Simulation summary

Within r2SCAN+rVV10, CsSnH3 (No. 160) is found to have an enthalpy of formation of -0.14 eV/atom.
Within phonons at Γ and the response to a field (r2SCAN+rVV10), Ge2As2Se (Cmc21) (temperature: 600, bands: hse06, carriers: electrons, doping: 19) is found to have a static relative permittivity supplied to AMSET of 14.1 and an effective polar phonon frequency in energy units of 21 meV.
Within HSE06, Si3As4 (No. 12) is found to have a theoretical band gap E_g of 1.33 eV.
Li4Au2InSn (No. 160) was studied in r2SCAN, for the best-conducting or the mean polarisation, where its lowest plasmon excitation energy (polarization-averaged or polarized along the best-conducting direction) equals 2.69 eV.
La7Te8 (No. 225) (wavelength: 633, thickness: 10) was studied in r2SCAN+rVV10, where its lowest principal plasma energy equals 3.25 eV, its E_p,mid/E_p,max of the three principal plasma energies equals 1, its reflectivity R(λ = 633 nm) equals 17 %, its localized surface plasmon resonance quality factor −ε_1/ε_2 at 633 nm equals 0.00, its perceptual lightness L* equals 47 and its CIELAB red–green component equals 4.
Within r2SCAN+rVV10, Rb3Cd7TlIn3Sb13 (No. 8) (temperature: 300) is found to have a κ_L along the highest-κ direction at 300 K (r2SCAN, BTE) of 0.36 W/mK, a directionally averaged lattice thermal conductivity κ_l at 300 K for a monoisotopic composition (Peierls–Boltzmann equation, r2SCAN) of 0.35 W/mK, a four-phonon (4ph) share of scattering among the phonons responsible for heat transport at 300 K from the Peierls–Boltzmann equation in r2SCAN of 15.4 %, a phonon MFP at 50% of cumulative κ_L at 300 K from the Boltzmann transport equation with r2SCAN of 5.0 nm, a BTE-calculated LTC along the a axis at 300 K using r2SCAN of 0.33 W/mK and a κ_ph(300 K) parallel to b from the Peierls–Boltzmann equation at the r²SCAN level of 0.36 W/mK.
Within r2SCAN+rVV10, rhombohedral germanium selenide is found to have a theoretical density of 5.48 g cm⁻³, a ΔE vs. competing phases of 54 meV/atom and a cohesive energy of 3.56 eV/atom. In experiments on GeSe (Pnma), the cohesive energy is 642 kJ/mol (heats of formation). In experiments on GeSe (orthorhombic, Pnma), the density is 5.6 g/cm³ (298 K).
Zn3V2O8 (zinc orthovanadate) (No. 166) was studied in r2SCAN, where its enthalpy of formation equals -2.13 eV/atom.
CdZnAsP (P212121) (temperature: 600, bands: hse06, carriers: holes, doping: 19) was studied in strained cells' stresses (r2SCAN), where its P-wave modulus M as provided to AMSET equals 119 GPa.
Within r2SCAN, HfSF (P213) is found to have a mean absorption cross section per unit volume of a small sphere in water at wavelengths from 400 to 700 nm of 7.7 μm² per μm³.
Within r2SCAN, La3Co2Ge2H3O (No. 44) is found to have a maximum local magnetic moment of 1.12 μB, a magnetic polarization J of 0.00 T and an unsigned degree of spin polarisation at E_F of 0.00 %.
Within Boltzmann equation in r2SCAN+rVV10, half-Heusler TaCoSn (F-43m) (temperature: 300) is found to have an average lattice thermal conductivity at 300 K (r2SCAN+rVV10) of 24.6 W/mK, a smallest principal value of the lattice thermal conductivity tensor at 300 K from the Boltzmann transport equation with r²SCAN of 24.61 W/mK, a κ_L,max/κ_L,min at 300 K (r2SCAN, BTE) of 1.00, a mean ratio of phonon line width to phonon frequency at 300 K (DFT-BTE, r2SCAN) of 0.50 % and a Wigner coherence term as a fraction of the total lattice thermal conductivity at 300 K (r2SCAN, Boltzmann transport) of 0.00 %. Measurements on TaCoSn (F-43m) find a thermal conductivity of 5.7 W/(m K) (300 K, less the electrons' part).
Within HSE06, PbNb2O6 (lead metaniobate) (No. 60) is found to have a theoretical band gap E_g of 4.00 eV.
Within r2SCAN, GdBiFe2O6 (No. 6) is found to have a maximum local magnetic moment of 6.87 μB, a magnetic polarization J of 0.00 T and an energy of the lowest non-ferromagnetic order relative to the ferromagnetic state of -107 meV per magnetic atom.
Ca2Ta2O6F (No. 227) was studied in r2SCAN+rVV10, from the Fermi surface, where its direction-averaged plasma frequency equals 0.58 eV.
rock-salt CaO (Fm-3m) was studied in r2SCAN, harmonic, where its r²SCAN maximum phonon frequency ω_max equals 566 cm⁻¹, its r2SCAN frequency of the softest cell-doubling mode (imaginary shown as negative) equals 183 cm⁻¹, its ratio of upper to lower edge energy of the lowest-energy phonon gap with the r2SCAN meta-GGA (taken as 1 if gapless) equals 1 and its harmonic vibrational heat capacity per unit volume at 298 K calculated with r2SCAN equals 2.52 MJ/(m³·K).
Within TASK, CaAgTeF (No. 129) is found to have an excess of the minimum direct energy gap over E_g (DFT, TASK functional) of 0.00 eV.
Within r2SCAN, for one domain at 0 K, BaZn3O4 (No. 36) is found to have an absolute c-axis piezoelectric strain coefficient d_33 of 44.3 pC/N.
Within r2SCAN, Ta3Be2AlC (No. 227) is found to have an enthalpy of formation of -0.44 eV/atom.
Within r2SCAN+rVV10, NH4ZnF3 (No. 115) is found to have a B_0 of 87 GPa.
Within r2SCAN+U, Cu2MgO4 (No. 88) is found to have a shear modulus of elasticity of 71 GPa and an elastic modulus of 183 GPa.
Cu2CdSiS4 (No. 26) was studied in HSE06, where its theoretical band gap E_g equals 2.32 eV. As measured, Cu2CdSiS4 (orthorhombic, Pmn21) has a band gap of 2.45 eV.
Within HSE06, Ti2Ta2O9 (No. 141) is found to have a theoretical minimum direct band gap of 3.76 eV.
Within r2SCAN, Mg2NbO2F3 (No. 31) is found to have a shear modulus of elasticity of 83 GPa and an elastic modulus of 203 GPa.
Within r2SCAN, Pb3GeO4 (No. 217) is found to have a volume of 17.7 Å3/atom.
MgAl2Te4 (No. 82) was studied in HSE06, where its theoretical minimum direct band gap equals 2.98 eV.
YScO2S (No. 156) (temperature: 300, grain: 20) was studied in Boltzmann equation in PET-MAD, on a structure that the potential relaxed and DFT didn't, where its mean phonon thermal conductivity κ_ph at 300 K from the Peierls-Boltzmann equation with a learned interatomic potential equals 8.84 W/mK, its lattice thermal conductivity along the most conductive direction at 300 K from the Boltzmann transport equation with a machine-learned potential equals 9.87 W/mK, its LTC in the most thermally resistive direction at 300 K from the phonon Boltzmann equation with MLIP force constants equals 6.79 W/mK, its κ_L,max/κ_L,min at 300 K (MLIP, BTE) equals 1.45, its average isotopically pure lattice thermal conductivity at 300 K (BTE, machine-learning potential) equals 8.88 W/mK and its average phonon linewidth as a percentage of frequency at 300 K from a BTE calculation with a machine learning potential (MLP) equals 1.88 %.
Within r2SCAN, Ca3Mg6SnGeSi3 (No. 173) is found to have a theoretical density of 2.86 g cm⁻³, a ΔE vs. competing phases of 31 meV/atom and a cohesive energy of 3.11 eV/atom.
Within HSE06 with spin-orbit coupling, on the junction's k-mesh, BeZnSn2As4 (No. 82) is found to have a theoretical band gap of the junction material with spin-orbit coupling of 1.02 eV.
Within HSEsol, LiAl(CN2)2 (No. 60) is found to have a volume of 9.7 Å3/atom.
Cs2PbGe (No. 88) was studied in r2SCAN, where its B_0 equals 12 GPa.
Within r2SCAN+U, SrCuPt2O6 (Cmmm) (temperature: 300) (remark: without scattering by spins) is found to have a largest principal value of the r2SCAN+U BTE lattice thermal conductivity tensor at 300 K of 50.93 W/mK, a r2SCAN+U BTE mean phonon thermal conductivity at 300 K neglecting phonon-isotope scattering of 35.06 W/mK, an a-axis lattice thermal conductivity κ_lat at 300 K (r2SCAN+U, phonon BTE) of 29.36 W/mK, a r2SCAN+U phonon thermal conductivity in the b direction at 300 K from the Boltzmann transport equation of 23.10 W/mK and a c-axis lattice thermal conductivity at 300 K from the Boltzmann transport equation with r2SCAN+U of 50.93 W/mK.